Computed values

compound	symmetry	system	theory	remark	calculated minimum vertical band gap [eV]	experiment
ordered Sc0.8Al0.1In0.1N	P2/m	-	hybrid DFT (HSE06)	doubtful: the step to a band edge, which was taken from another method's bands, may not hold here	1.405	-
ordered Mg0.6Cd0.4O	I4/mmm	(100) in-plane biaxial strain of +2.4%, no out-of-plane cell relaxation	vdW-DF-cx	-	1.637	-
HfO2	P42/nmc	+2% biaxial strain in the (001) plane	HSE06@PBE	-	6.288	unstrained HfO2 (monoclinic, P21/c): smallest direct gap 5.61 eV (powder, 300 K, diffuse reflectance)
zincblende Si0.5Ge0.5	-	-	WC	-	1.204	-
scotlandite (PbSO3)	-	-	HSE06@PBE	-	4.421	-
GaAl3O6	R3	-1% uniaxial strain along [0001]	PBE0@PBE	-	7.067	GaAl3O6 (alloy, R-3c): band gap 7.88 eV (film, XPS energy-loss onset)
ScLaO3	P3m1	external pressure of 2 GPa	hybrid DFT (HSE06)	-	5.430	ScLaO3 (Pnma) at ambient pressure: band gap 6.0 eV (onset of optical conductivity)
ferroselite (FeSe2)	-	uniaxially strained by +3% along [001]	GW (G₀W₀@PBE)	doubtful	0.638	-
TaTlO4	Cmc21	-	DFT-PBEsol	-	0.986	-
Na2TaNbO6	Fm-3m	at 12 GPa	WC	-	2.046	-
Nb2O5	Cmmm	-	DFT (r2SCAN)	-	2.662	Nb2O5 (orthorhombic, Pbam): band gap 3.5 eV
ZnCaF4	I41/a	-	HSE06@PBE	-	7.460	-
Ga2InBN4	P3m1	external pressure of 12 GPa	GW (G₀W₀@PBEsol)	-	1.978	-
wurtzite-derived ZnSiN2	-	-0.5% (001) biaxial strain	PBE0@PBE	-	5.942	-
CaSiO3	R-3c	-	DFT-PBE	-	3.757	-
SnGeSi2O8	P2/m	+3% uniaxial strain along [010]	HSE06@PBE	-	3.794	-
trigonal Ge2Sb2Te5	-	-	DFT (LDA)	-	0.348	optical gap 0.5 eV (hexagonal)
TiPbO3	Amm2	-	GW (G₀W₀@PBE)	-	3.826	-
Cd2BaP2	P-3m1	external pressure of 6 GPa	HSE06@PBE	-	1.868	Cd2BaP2 (P-3m1) at ambient pressure: band gap 1.46 eV (powder, photoluminescence)
scheelite-type VLuO4	-	-	PBE+U	-	2.868	VLuO4 (I41/amd): band gap 3.8 eV (single crystal)
wurtzite GaP	-	-	AM05	-	1.251	GaP (P63mc): band gap 2.19 eV (nanostructure, film, 10 K, photoluminescence excitation)
GaSBr	Pmmn	-	rev-vdW-DF2	-	1.403	-
Na3As-type Na3P	-	-	HSE06@PBE	-	1.153	-
Al3BN4	P-43m	-	DFT-PBEsol	-	3.240	-
ordered GeSe0.5Te0.5	-	two-dimensional (2D) nanosheet	HSE03	-	0.894	-
InP	-	+1% (001) biaxial strain	GW (G₀W₀@PBEsol)	-	1.054	unstrained InP (zinc blende, F-43m): band gap 1.34 eV (300 K)
PbBr2	Cmce	+3% (001) biaxial strain	PBE0@PBE	-	4.178	unstrained PbBr2 (Pnma): optical gap 3.97 eV (8 K, polarized reflectance)
PtOS	P3m1	-	GW (G₀W₀@PBE)	-	1.712	-
CuF	P63mc	-	hybrid DFT (HSE06)	-	2.377	-
wurtzite BP	P63mc	-	DFT (r2SCAN)	-	2.941	BP (F-43m): smallest direct gap 4.25 eV (film, photo- and electroreflectance)
Janus SnSSe	P3m1	+0.5% biaxial strain in the (0001) plane	GW (G₀W₀@PBE)	-	1.670	-
GeSe	P63mc	at 2 GPa	HSE06@PBE	-	1.409	GeSe (orthorhombic layered, Pnma) at ambient pressure: smallest direct gap 1.21 eV (300 K, photoreflectance)